Compound; Symmetry; Case; Theory; Remark; Result; experiment
HfV2O6; C222, No. 21; -; DFT-PBE; -; "electronic DOS in a window of about ±0.2 eV centered on the Fermi energy 0.238 states/eV per atom; spin polarization ratio near the Fermi energy 97.01 %; largest single-site spin moment (m_max) 0.941 μB"; -
SrCaNb2O6; P4/mmm; -; DFT-r2SCAN; doubtful; electronic DOS in a window of about ±0.2 eV centered on the Fermi energy 0.244 states/eV per atom; -
Ti2SiN; R-3m, No. 166; +2.25% biaxial strain in the (11-20) plane; TPSS; -; "electronic DOS in a window of about ±0.2 eV centered on the Fermi energy 0.649 states/eV per atom; average band velocity magnitude at EF 3.970 10⁵ m/s"; -
Li2C3; C2/m; on the lattice of Li2N3; rev-vdW-DF2; -; electronic DOS in a window of about ±0.2 eV centered on the Fermi energy 0.195 states/eV per atom; -
B2 ScAl; Pm-3m, No. 221; -; DFT-r2SCAN; -; "electronic DOS in a window of about ±0.2 eV centered on the Fermi energy 0.370 states/eV per atom; average band velocity magnitude at EF 5.031 10⁵ m/s"; -
A15 Nb3Pt; -; -1% biaxial strain in the (001) plane; optB88-vdW; -; electronic DOS in a window of about ±0.2 eV centered on the Fermi energy 1.232 states/eV per atom; -
ZrNbCN; R3m; on the lattice of TiNbCN; optB88-vdW; -; "electronic DOS in a window of about ±0.2 eV centered on the Fermi energy 0.291 states/eV per atom; average band velocity magnitude at EF 7.427 10⁵ m/s"; -
KCu4Se3; P4/mmm, No. 123; +2.4% uniaxial strain along [100]; DFT-r2SCAN; -; "electronic DOS in a window of about ±0.2 eV centered on the Fermi energy 0.430 states/eV per atom; energy relative to the unstrained structure 1.731 meV per atom; tension-positive uniaxial stress 1.211 GPa"; -
hexagonal close-packed titanium; -; -; DFT-PBEsol; -; "electronic DOS in a window of about ±0.2 eV centered on the Fermi energy 1.058 states/eV per atom; unscreened plasma energy averaged over polarisation directions 3.927 eV; in-plane Drude plasma frequency 3.873 eV; c-axis Drude plasma frequency 4.033 eV; orientationally averaged ρλ figure of merit 11.39 10⁻¹⁶ Ω m²; ab-plane ρ × λ 12.51 10⁻¹⁶ Ω m²"; plasma energy = 2.52 eV (Drude fit by eye to infrared optical constants)
LaCoAsO; P4/nmm, No. 129; at 4 GPa; DFT-PBEsol; -; "electronic DOS in a window of about ±0.2 eV centered on the Fermi energy 0.338 states/eV per atom; spin polarization ratio near the Fermi energy 25.01 %; largest single-site spin moment (m_max) 0.517 μB"; -
Zr2CN; P4/mmm, No. 123; +3% uniaxial strain along [001], other dimensions held; DFT-r2SCAN; -; "electronic DOS in a window of about ±0.2 eV centered on the Fermi energy 0.247 states/eV per atom; average band velocity magnitude at EF 8.285 10⁵ m/s; energy relative to the unstrained structure 16.26 meV per atom; tension-positive uniaxial stress 13.06 GPa"; -
Ag6AlPb; Pmm2, No. 25; -; DFT-PBEsol; -; electronic DOS in a window of about ±0.2 eV centered on the Fermi energy 0.275 states/eV per atom; -